According to vdW-DF, CaMgMo₂N₆ (P1, no. 1) ((010) in-plane biaxial strain of -1%) (remark: doubtful: the gap is so narrow that the bands may be inverted) has an electron effective mass m* of 0.76 m₀.
According to HSE06, NaMg₂AlSeS₃ (Cm, no. 8) ((010) in-plane biaxial strain of +1%) has an electron effective mass m* of 0.27 m₀.
According to BEEF-vdW, Zn5Se4Te (R3m) has an electron effective mass m* of 0.09 m₀.
At the AM05 level, NaCd₂AlTe₄ (I-42m, no. 121) shows an electron effective mass m* of 0.13 m₀.
At the LDA level, bismuth dioxide (BiO₂) (C2/c, no. 15) (+3% biaxial strain parallel to (001), zero out-of-plane strain) shows an electron effective mass m* of 0.78 m₀.
At the PBEsol level, Sr₂NbN₃ (C2/c, no. 15) ((001) in-plane biaxial strain of +2%) (remark: doubtful) shows an electron effective mass m* of 2.20 m₀.
At the optB88-vdW level, CaZn₂O₃ (Immm, no. 71) shows an electron effective mass m* of 0.28 m₀.
At the r2SCAN level, Pb3Cd2S5 (R-3m) (remark: doubtful) shows an electron effective mass m* of 0.24 m₀.
According to HLE16, K2HgSiSe4 (I-42m) (on the lattice of K2HgGeSe4) (remark: doubtful) has an electron effective mass m* of 0.71 m₀.
According to r2SCAN, selenium dioxide (SeO₂) (Aea2, no. 41) has an electron effective mass m* of 1.28 m₀.
At the SCAN level, AgAlGeO₄ (I-4, no. 82) ((001) in-plane biaxial strain of -2.4%) shows an electron effective mass m* of 0.61 m₀.
According to vdW-DF2, Si3CSe8 (C2) has an electron effective mass m* of 1.03 m₀.
At the PBEsol level, LiTaS3 (Pnma) (+1% biaxial strain in the (010) plane) shows an electron effective mass m* of 0.56 m₀.
At the r2SCAN level, CaBiSe2F (P4/nmm) shows an electron effective mass m* of 0.17 m₀.
According to r2SCAN, Pb3In2O6 (I4/mmm) has an electron effective mass m* of 0.48 m₀.
According to HSE06, Sr2GeS3 (C2/c) (on the lattice of Sr2SnS3) has an electron effective mass m* of 0.71 m₀.
Experiment gives unstrained InGaZnO4 (R-3m) an electron mass of 0.2 m_e (Seebeck coefficient against carrier density). According to r2SCAN+D4, IGZO (InGaZnO₄) (R3m, no. 160) ((11-20) in-plane biaxial strain of -3%) has an electron effective mass m* of 0.23 m₀.
At the PBEsol level, SrAsH (R3m, no. 160) (+1.5% biaxial strain parallel to (0001), zero out-of-plane strain) shows an electron effective mass m* of 0.36 m₀.
According to r2SCAN, BaPbMo2O8 (I-4) has an electron effective mass m* of 1.36 m₀.
According to PBEsol, Mg4SnSiO8 (P3m1) (+1% uniaxial strain along [1-100]) has an electron effective mass m* of 0.41 m₀.
At the TASK level, ordered Cd₀.₂₅Hg₀.₇₅S (P-43m, no. 215) (at the lattice parameters of MgHg₃S₄) shows an electron effective mass m* of 0.11 m₀.
According to r2SCAN, Cs₂ZnGeSe₄ (P4/nbm, no. 125) has an electron effective mass m* of 0.55 m₀.
According to LDA, pyrite-type SiN₂ (uniaxial strain ε = -1.2% along [001]) (remark: doubtful) has an electron effective mass m* of 0.52 m₀.
At the r2SCAN level, InAl₇P₂As₆ (Pm, no. 6) shows an electron effective mass m* of 0.32 m₀.